GGA-PBEsol gives BaSrNbTiO6 [P4mm] an atomic volume of 12.8 Å^3/atom.

In the lab, unstrained GaN (P63mc) shows a volume of 11.52 Å³/atom (diffraction). GFN1-xTB (tight binding) predicts that wurtzite GaN [P6_3mc, No. 186] ((0001) in-plane biaxial strain of +0.5%) has an atomic volume of 13.1 Å^3/atom.

SevenNet-0 (machine-learned potential) predicts that Hf4TiCN4 [R3m, No. 160] ((10-10) in-plane biaxial strain of -4.5%) has an atomic volume of 10.9 Å^3/atom.

GGA-PBEsol gives ZrPbS [P4/nmm, No. 129] ((001) in-plane biaxial strain of -3%) an atomic volume of 20.4 Å^3/atom.

Experimentally, unstrained ScN (Fm-3m) has a volume of 10.94 Å³/atom (diffraction). GGA-PBE gives ScN [P6_3/mmc, No. 194] ((0001) in-plane biaxial strain of +0.75%) an atomic volume of 13.7 Å^3/atom.

MACE-MPA-0 (machine-learned potential) predicts that Sn3P2 [Pn-3m] has an atomic volume of 28.3 Å^3/atom.

In the lab, unstrained SiO2 (P3221) shows a volume of 12.58 Å³/atom (298 K, diffraction). GGA-PBE predicts that α-quartz SiO2 [P3121] (+1% uniaxial strain along [0001]) has an atomic volume of 12.6 Å^3/atom.

r2SCAN meta-GGA gives Fe6GaBi [P-6m2, No. 187] (ferromagnetic configuration) an atomic volume of 13.9 Å^3/atom.